Computed values

We ran GGA-PBEsol on plumbous fluoride (PbF<sub>2</sub>) (P2<sub>1</sub>2<sub>1</sub>2<sub>1</sub>) and found that its volume is 17.7 Å³/atom. In the lab, PbF2 (Fm-3m) shows a volume of 17.46 Å³/atom (diffraction).

When substitutional iodine on the tellurium site (next to 3 Sb) in BiSbTe<sub>3</sub> (C2/m) (1 in 18) is calculated with PBE+D3(BJ), the lattice constant a is 7.638 Å, the lattice constant b is 4.345 Å, the lattice constant c is 19.91 Å, the mean distance from the doped site to its 3 nearest neighbours is 3.221 Å and the change in volume per atom is 1.103 %.

We ran r²SCAN on substitutional selenium on the nitrogen site (site 6 of 6) in In<sub>2</sub>GaAl<sub>3</sub>N<sub>6</sub> (P3m1) (16.7% Se) (remark: doubtful) and found that its net spin moment of the cell is 0.120 μB and its largest spin moment on one atom is 0.078 μB.

When GaAl<sub>4</sub>Sb<sub>5</sub> (Imm2) is calculated with r²SCAN, the volume is 29.4 Å³/atom.

When substitutional silicon on the gallium site in Ag<sub>3</sub>Ga (Pm-3m) (1 in 8) is calculated with GGA-PBEsol (remark: doubtful), the density of states within about 0.4 eV of the Fermi level is 0.340 states/eV per atom.

We ran GGA-PBE on a neutral silicon-on-phosphorus antisite defect in Hf<sub>2</sub>Si<sub>2</sub>PI (P4mm) (24-atom cell) and found that its density of states within about 0.4 eV of the Fermi level is 0.290 states/eV per atom.

We ran LDA on a neutral arsenic vacancy in Al<sub>2</sub>SbAs (P-4m2) (32-atom cell, from the pure elements) and found that its formation energy is 3.85 eV.

We ran GGA-PBE on a sheet of HfZrS<sub>4</sub> and found that its electron affinity is 5.24 eV.

When Te substituting for As (site 4 of 4) in In2Al3As4Sb (Cm) (1 in 12) is calculated with GGA-PBE, the lattice constant a is 7.453 Å, the lattice constant b is 4.301 Å, the lattice constant c is 17.55 Å, the mean distance from the doped site to its 4 nearest neighbours is 2.795 Å and the change in volume per atom is 2.643 %.

When substitutional zinc on the copper site (site 2 of 2) in ScCu<sub>3</sub>In<sub>2</sub>O<sub>6</sub> (P-3m1) (1 in 9) is calculated with GGA-PBEsol, the lattice constant a is 3.281 Å, the lattice constant c is 17.29 Å, the mean distance from the doped site to its 2 nearest neighbours is 1.885 Å and the change in volume per atom is 0.907 %.

When D022 zirconium trialuminide (100) (4.0 Å film) is calculated with LDA, the density of states within about 0.2 eV of the Fermi level is 0.982 states/eV per atom.

When BaFe<sub>2</sub>S<sub>4</sub> (100) (I4/m) (7.3 Å film) is calculated with LDA (remark: doubtful), the work function is 4.70 eV.

When Cu<sub>2</sub>TlSe<sub>2</sub> (I4/mmm) is calculated with r²SCAN, the volume is 21.3 Å³/atom.

When a sheet of Nb<sub>2</sub>Te<sub>3</sub>S is calculated with r²SCAN, the density of states within about 0.4 eV of the Fermi level is 0.616 states/eV per atom.

When a (101) slab of copper monoxide (CuO) (P4<sub>2</sub>/mmc) (10.3 Å film) is calculated with GGA-PBE, the density of states within about 0.2 eV of the Fermi level is 0.618 states/eV per atom.

We ran PBE+D3(BJ) on a sheet of cadmium dichloride (CdCl<sub>2</sub>) (R-3m) (2 layers) and found that its ionization potential is 7.96 eV.

When the (100) surface of matlockite-type SrFCl (P4/nmm) (6.2 Å film) is calculated with GGA-PBE, the calculated band gap is 5.18 eV.

We ran r2SCAN+D3(BJ) on VSnS<sub>4</sub> (C2/m) and found that its formation energy is -0.75 eV/atom.

When the (11-20) surface of CuPt-ordered InGaP2 (R3m) (4.0 Å film) is calculated with GGA-PBEsol, the electron affinity is 3.73 eV.

We ran PBE+D3(BJ) on GeSiO<sub>4</sub> (110) (C222<sub>1</sub>) (15.2 Å film) and found that its calculated band gap is 4.12 eV.

When HfZrMo4 (F-43m) is calculated with GGA-PBE, the density of states within about 0.4 eV of the Fermi level is 0.623 states/eV per atom.

When substitutional tungsten on the hafnium site (site 5 of 5) in Hf<sub>7</sub>TiC<sub>4</sub>N<sub>4</sub> (Pmm2) (1 in 14) is calculated with WC (remark: doubtful: it includes the strain energy of another functional's geometry), the substitution energy is 3.46 eV.

We ran MACE-MPA-0+D3(BJ) (machine-learned potential) on a neutral indium vacancy (site 2 of 3) in In<sub>6</sub>AlP<sub>7</sub> (I-4m2) (28-atom cell, from the pure elements) and found that its formation energy is 3.58 eV.

When W<sub>2</sub>SSe<sub>3</sub> (C2/m) is calculated with r2SCAN+D3(BJ) (remark: doubtful), the electron effective mass is 0.51 m_e.